compound & space group & functional & result & experiment \\
\hline
LuCoSi$_{3}$ & Cmmm & DFT (r2SCAN) & V/N 15.6 Å^3/atom & - \\
BaThO3 & Pnma & DFT-LDA & V/N 17.4 Å^3/atom & BaThO3 (Pm-3m): volume = 17.98 Å³/atom (diffraction) \\
indium sulfide bromide & P2$_{1}$/c & DFT (r2SCAN) & V/N 28.3 Å^3/atom & - \\
rocksalt rubidium bromide & Fm$\bar{3}$m & r2SCAN+rVV10 & V/N 40.1 Å^3/atom & volume = 40.65 Å³/atom (diffraction) \\
Th2IrN2 & I4/mmm & DFT (r2SCAN) & crystal density 11.60 g/cm^3; energy above the lowest-energy combination of other phases 436 meV atom⁻¹; E$_{coh}$ 6.83 eV atom⁻¹; density of states at the Fermi level 0.57 per eV per atom & - \\
Al3CrO6 & R-3 & r2SCAN+U & maximum local magnetic moment 2.41 Bohr magnetons; saturation magnetic polarisation J$_{s}$ 0.00 T; energy gain of the FM state over the most stable alternative spin configuration -1 meV per magnetic atom & - \\
SrAgSb & P6$_{3}$/mmc & DFT (r2SCAN) & crystal density 6.14 g/cm^3; energy above the lowest-energy combination of other phases -99 meV atom⁻¹; E$_{coh}$ 3.28 eV atom⁻¹ & - \\
cesium monosilicide & I$\bar{4}$ & r2SCAN+rVV10 & calculated electronic band gap 1.46 eV & - \\
Rb$_{2}$GeS$_{3}$ & C2/m & r2SCAN+rVV10 & V/N 30.0 Å^3/atom & volume = 30.40 Å³/atom (296 K, diffraction) \\
PtGeS & P2$_{1}$3 & DFT (r2SCAN) & formation energy -0.66 eV atom⁻¹ & - \\
scheelite-type barium molybdate & I4$_{1}$/a & hybrid DFT (HSE06) & calculated smallest direct band-gap energy E$_{g}$,dir 5.58 eV & optical gap = 4.47 eV (scheelite, powder, ball-milled 30 min at 850 rpm, crystallite size 27 nm, UV-Vis absorption) \\
BeThN & Cmcm & DFT (r2SCAN) & formation energy -1.18 eV atom⁻¹ & - \\
Ta$_{2}$OsB$_{2}$ & Cmmm & DFT (PBE) & crystal density 15.93 g/cm^3; energy above the lowest-energy combination of other phases 21 meV atom⁻¹; E$_{coh}$ 8.07 eV atom⁻¹; density of states at the Fermi level 0.58 per eV per atom & - \\
NpOsPt & R3m & DFT (PBE) & formation energy -0.29 eV atom⁻¹ & - \\
Li$_{2}$MgTiO$_{4}$ & P4$_{1}$22 & DFT (r2SCAN) & crystal density 3.51 g/cm^3; energy above the lowest-energy combination of other phases -4 meV atom⁻¹; E$_{coh}$ 5.51 eV atom⁻¹ & - \\
Rb$_{2}$Co$_{4}$O$_{7}$ & C2 & r2SCAN+U & net spin moment 0.00 Bohr magnetons per atom & - \\